Simulation summary

| Crystal | Space group | System | Theory | Result | lab value |
|---|---|---|---|---|---|
| Li$_{4}$CrV$_{3}$O$_{8}$ | R-3m | - | r2SCAN+U, harmonic | r2SCAN+U frequency of the lowest zone-center optical mode (imaginary reported as negative) 196 1/cm; ω$_{max}$(Γ) (r2SCAN+U, no LO-TO splitting) 597 1/cm; lowest phonon frequency at cell-doubling wave vectors (r2SCAN+U, negative if imaginary) 87 1/cm; r2SCAN+U most negative phonon frequency (0 if no imaginary modes) 0 1/cm; maximum phonon frequency (r2SCAN+U) 683 1/cm; average vibrational frequency from r2SCAN with a Hubbard U correction 381 1/cm | - |
| Cu$_{3}$Ga$_{2}$VO$_{6}$ | P6$_{3}$/mcm | - | harmonic phonons (r2SCAN+U, with PBEsol+U's Born charges) | r2SCAN+U frequency of the lowest zone-center optical mode (imaginary reported as negative) 49 1/cm; ω$_{max}$(Γ) (r2SCAN+U, no LO-TO splitting) 755 1/cm; lowest phonon frequency at cell-doubling wave vectors (r2SCAN+U, negative if imaginary) 29 1/cm; r2SCAN+U most negative phonon frequency (0 if no imaginary modes) 0 1/cm; maximum phonon frequency (r2SCAN+U) 755 1/cm; average vibrational frequency from r2SCAN with a Hubbard U correction 346 1/cm | - |
| manganese dioxide | Pa-3 | - | harmonic phonons (r2SCAN+U, with PBEsol+U's Born charges) | r2SCAN+U frequency of the lowest zone-center optical mode (imaginary reported as negative) 211 1/cm; ω$_{max}$(Γ) (r2SCAN+U, no LO-TO splitting) 663 1/cm; lowest phonon frequency at cell-doubling wave vectors (r2SCAN+U, negative if imaginary) 151 1/cm; r2SCAN+U most negative phonon frequency (0 if no imaginary modes) 0 1/cm; maximum phonon frequency (r2SCAN+U) 689 1/cm; average vibrational frequency from r2SCAN with a Hubbard U correction 435 1/cm | MnO2 (lambda, delithiated spinel, Fd-3m): highest zone-centre phonon 640 cm⁻¹ (powder, ex situ Raman mapping) |
| Cu(BF$_{4}$)F | P2$_{1}$/c | - | harmonic phonons (r2SCAN+U+rVV10, with PBEsol+U's Born charges) | r2SCAN+U frequency of the lowest zone-center optical mode (imaginary reported as negative) 44 1/cm; ω$_{max}$(Γ) (r2SCAN+U, no LO-TO splitting) 1181 1/cm; lowest phonon frequency at cell-doubling wave vectors (r2SCAN+U, negative if imaginary) 25 1/cm; r2SCAN+U most negative phonon frequency (0 if no imaginary modes) 0 1/cm; maximum phonon frequency (r2SCAN+U) 1248 1/cm; average vibrational frequency from r2SCAN with a Hubbard U correction 413 1/cm | - |
| Lu$_{2}$Mo$_{2}$O$_{7}$ | I4$_{1}$/a | element: Lu | harmonic phonons (r2SCAN+U, with PBEsol+U's Born charges) | r2SCAN+U frequency of the lowest zone-center optical mode (imaginary reported as negative) 28 1/cm; ω$_{max}$(Γ) (r2SCAN+U, no LO-TO splitting) 760 1/cm; lowest phonon frequency at cell-doubling wave vectors (r2SCAN+U, negative if imaginary) 29 1/cm; r2SCAN+U most negative phonon frequency (0 if no imaginary modes) 0 1/cm; maximum phonon frequency (r2SCAN+U) 772 1/cm; average vibrational frequency from r2SCAN with a Hubbard U correction 335 1/cm | - |
| copper bismuth oxide | P4/ncc | - | harmonic phonons (r2SCAN+U, with PBEsol+U's Born charges) | r2SCAN+U frequency of the lowest zone-center optical mode (imaginary reported as negative) 40 1/cm; average vibrational frequency from r2SCAN with a Hubbard U correction 286 1/cm; zero-point energy (r2SCAN+U) 53.2 meV atom⁻¹; maximum phonon frequency (r2SCAN+U) 594 1/cm; C$_{V}$/V (r2SCAN+U, harmonic, T = 298 K) 2.27 MJ/(m³·K) | - |
| LaCuO$_{3}$ | Pnma | - | r2SCAN+U, harmonic | r2SCAN+U frequency of the lowest zone-center optical mode (imaginary reported as negative) 71 1/cm; ω$_{max}$(Γ) (r2SCAN+U, no LO-TO splitting) 587 1/cm; lowest phonon frequency at cell-doubling wave vectors (r2SCAN+U, negative if imaginary) 53 1/cm; r2SCAN+U most negative phonon frequency (0 if no imaginary modes) 0 1/cm; maximum phonon frequency (r2SCAN+U) 611 1/cm; average vibrational frequency from r2SCAN with a Hubbard U correction 311 1/cm | - |
| Li3UF6 | C2/m | - | harmonic phonons (r2SCAN+U, with PBEsol+U's Born charges) | r2SCAN+U frequency of the lowest zone-center optical mode (imaginary reported as negative) 53 1/cm; average vibrational frequency from r2SCAN with a Hubbard U correction 293 1/cm; zero-point energy (r2SCAN+U) 54.5 meV atom⁻¹; maximum phonon frequency (r2SCAN+U) 643 1/cm | - |
| gallium vanadate | C222$_{1}$ | element: V | r2SCAN+U, harmonic | r2SCAN+U frequency of the lowest zone-center optical mode (imaginary reported as negative) -5 1/cm; ω$_{max}$(Γ) (r2SCAN+U, no LO-TO splitting) 1010 1/cm; lowest phonon frequency at cell-doubling wave vectors (r2SCAN+U, negative if imaginary) 16 1/cm; maximum phonon frequency (r2SCAN+U) 1027 1/cm | - |
| Li$_{2}$CrO$_{3}$ | C2/c | - | harmonic phonons (r2SCAN+U, with PBEsol+U's Born charges) | r2SCAN+U frequency of the lowest zone-center optical mode (imaginary reported as negative) 62 1/cm; ω$_{max}$(Γ) (r2SCAN+U, no LO-TO splitting) 685 1/cm; lowest phonon frequency at cell-doubling wave vectors (r2SCAN+U, negative if imaginary) 109 1/cm; r2SCAN+U most negative phonon frequency (0 if no imaginary modes) 0 1/cm; maximum phonon frequency (r2SCAN+U) 738 1/cm; average vibrational frequency from r2SCAN with a Hubbard U correction 409 1/cm | - |
| rock salt cobalt(II) oxide | Fm-3m | - | harmonic phonons (r2SCAN+U, with PBEsol+U's Born charges) | r2SCAN+U frequency of the lowest zone-center optical mode (imaginary reported as negative) 306 1/cm; ω$_{max}$(Γ) (r2SCAN+U, no LO-TO splitting) 371 1/cm; lowest phonon frequency at cell-doubling wave vectors (r2SCAN+U, negative if imaginary) 150 1/cm; r2SCAN+U most negative phonon frequency (0 if no imaginary modes) 0 1/cm; maximum phonon frequency (r2SCAN+U) 552 1/cm; average vibrational frequency from r2SCAN with a Hubbard U correction 296 1/cm | highest zone-centre phonon 335.7 cm⁻¹ (rocksalt, paramagnetic, single crystal, 295 K, infrared reflectivity) |
| Ca$_{2}$FeMo$_{3}$O$_{12}$ | I4$_{1}$/a | element: Fe | harmonic phonons (r2SCAN+U, with PBEsol+U's Born charges) | r2SCAN+U frequency of the lowest zone-center optical mode (imaginary reported as negative) 29 1/cm; ω$_{max}$(Γ) (r2SCAN+U, no LO-TO splitting) 916 1/cm; lowest phonon frequency at cell-doubling wave vectors (r2SCAN+U, negative if imaginary) 16 1/cm; r2SCAN+U most negative phonon frequency (0 if no imaginary modes) 0 1/cm; maximum phonon frequency (r2SCAN+U) 916 1/cm; average vibrational frequency from r2SCAN with a Hubbard U correction 372 1/cm | - |
| CuNi$_{4}$O$_{5}$ | Cmcm | - | harmonic phonons (r2SCAN+U, with PBEsol+U's Born charges) | r2SCAN+U frequency of the lowest zone-center optical mode (imaginary reported as negative) 17 1/cm; average vibrational frequency from r2SCAN with a Hubbard U correction 324 1/cm; zero-point energy (r2SCAN+U) 60.2 meV atom⁻¹; maximum phonon frequency (r2SCAN+U) 582 1/cm; C$_{V}$/V (r2SCAN+U, harmonic, T = 298 K) 3.58 MJ/(m³·K) | - |
| Mg$_{4}$NiO$_{5}$ | R-3m | - | harmonic phonons (r2SCAN+U, with PBEsol+U's Born charges) | r2SCAN+U frequency of the lowest zone-center optical mode (imaginary reported as negative) 43 1/cm; ω$_{max}$(Γ) (r2SCAN+U, no LO-TO splitting) 722 1/cm; lowest phonon frequency at cell-doubling wave vectors (r2SCAN+U, negative if imaginary) 21 1/cm; r2SCAN+U most negative phonon frequency (0 if no imaginary modes) 0 1/cm; maximum phonon frequency (r2SCAN+U) 726 1/cm; average vibrational frequency from r2SCAN with a Hubbard U correction 386 1/cm | - |
| B1 manganese(II) oxide | - | element: O | harmonic phonons (r2SCAN+U, with PBEsol+U's Born charges) | r2SCAN+U frequency of the lowest zone-center optical mode (imaginary reported as negative) 240 1/cm; ω$_{max}$(Γ) (r2SCAN+U, no LO-TO splitting) 286 1/cm; lowest phonon frequency at cell-doubling wave vectors (r2SCAN+U, negative if imaginary) 135 1/cm; r2SCAN+U most negative phonon frequency (0 if no imaginary modes) 0 1/cm; maximum phonon frequency (r2SCAN+U) 532 1/cm; average vibrational frequency from r2SCAN with a Hubbard U correction 267 1/cm | highest zone-centre phonon 292 cm⁻¹ (antiferromagnetic, rhombohedrally distorted rocksalt, single crystal, 5 K, far-infrared reflectivity) |
| Cu3HfTa3O11 | R-3c | - | r2SCAN+U, harmonic | r2SCAN+U frequency of the lowest zone-center optical mode (imaginary reported as negative) -15 1/cm; ω$_{max}$(Γ) (r2SCAN+U, no LO-TO splitting) 875 1/cm; lowest phonon frequency at cell-doubling wave vectors (r2SCAN+U, negative if imaginary) -15 1/cm; r2SCAN+U most negative phonon frequency (0 if no imaginary modes) -15 1/cm; maximum phonon frequency (r2SCAN+U) 884 1/cm | - |